Calculated properties

BiAg2Y5 (I4/mcm, #140) by r2SCAN+rVV10 => V/N 27 Å3/atom
IrPTe (Pbca, #61) by r2SCAN => electronic contribution to the dielectric constant from r2SCAN 17.37
Sn2PdLi (R3m, #160) by r2SCAN => formation energy -0.4 eV/atom
Co3Si (P63/mmc, #194) by r2SCAN => particle elongation (Gibbs–Wulff construction) 1.04, flatness of the crystal's equilibrium form 1, percentage area of the main crystallographic form in the equilibrium habit 43 %, Wulff-shape surface energy Σγ_hkl A_hkl/ΣA_hkl 1.85 J/m^2, E_form (5 nm NP) 0.015 eV/atom, particle sphericity from the Wulff construction 0.92
sodium cobalt pyrophosphate (P-421m, #113) by r2SCAN+U => shear modulus G 17 GPa, modulus of elasticity 45 GPa
Al32AsN31 (P-43m, #215) by HSE06 => calculated Eg (with SOC) 2.99 eV
Cs3AcF6 (P21/c) by HSE06 => calculated minimum direct band gap 7.52 eV
Te2Se (P3m1) by r2SCAN+D4 => formation energy 0.0 eV/atom
CaInI3 (Cmcm) by r2SCAN+rVV10 => shear modulus G 8 GPa, modulus of elasticity 22 GPa
kieserite-type NiSeO4·H2O by r2SCAN+U => formation energy -1.1 eV/atom
InLa2Sb (111) (Cmcm, #63) by r2SCAN => surface formation energy 0.7 J/m^2
GeS (Cmcm) by the study of doping limits (r2SCAN+rVV10, against HSE06's band edges) => p-type Fermi level limit above Ev -1.05 eV
Ti3MgSr2O9 (P4/mmm, #123) by r2SCAN+rVV10 => formation energy -3.3 eV/atom
triclinic silver dimolybdate (010) by r2SCAN => E_vac − E_VBM 7.2 eV
zirconium phosphite (0001) (P-3m1, #164) by r2SCAN+D4 => surface formation energy 0.1 J/m^2
Sn7Rh2Sr3 (101) (Cmmm, #65) by r2SCAN => surface formation energy 0.7 J/m^2
epsilon-silver vanadium oxide by HSE06 => calculated energy gap 2.2 eV [measured: Ag2V4O11 (C2/m): band gap 2.1 eV (nanostructure, UV-vis absorption)]
CoSi4 (I4/mmm), (100) surface, no spin by r2SCAN => electron work function 4.7 eV
Chevrel-phase Mo3Se4 by r2SCAN+rVV10 => formation energy -0.6 eV/atom
YHf3Ir2 (Pmc21), (010) surface by r2SCAN => surface formation energy 1.5 J/m^2
ikunolite (Bi4S3) by r2SCAN+D4 => formation energy -0.3 eV/atom
Co3Mn2Si (P-3m1, #164) by r2SCAN => formation energy -0.4 eV/atom
CoNdSi2 (Cmcm, #63) by r2SCAN => formation energy -0.7 eV/atom
triclinic bismuth niobate (10-2) by r2SCAN => surface formation energy 0.7 J/m^2
tantalum triselenide (100) (P21/m, #11) by r2SCAN+rVV10 => surface formation energy 0.3 J/m^2
Zn3Ti3C (Fd-3m, #227) by r2SCAN => minimum swap energy ΔE_swap over pairs of unlike atoms 3.19 eV
iridarsenite (iridium diarsenide) by r2SCAN => shear modulus G 111 GPa, modulus of elasticity 273 GPa
Ta2S (Pbcm, #57), He_{i} by r2SCAN => E_bind (single He interstitial) -1.52 eV, lattice volume expansion due to a single helium interstitial 6.7 Å^3, change in total cell magnetisation on addition of one helium atom 0.00 Bohr magnetons
PtPS (100) (Pbcn, #60) by r2SCAN+rVV10 => electron affinity (semilocal DFT) 4.02 eV, semilocal ionisation potential IP = E_vac − EV 5.73 eV
GdTiSbO6 (P312) by HSE06 => calculated minimum direct band gap 4.75 eV
Cu2BaO2 (I41/amd, #141) by the study of doping limits (r2SCAN, against HSE06's band edges) => n-type pinning energy below the CBM 0.955 eV
SrAg2In (Pnma) by r2SCAN => V/N 25 Å3/atom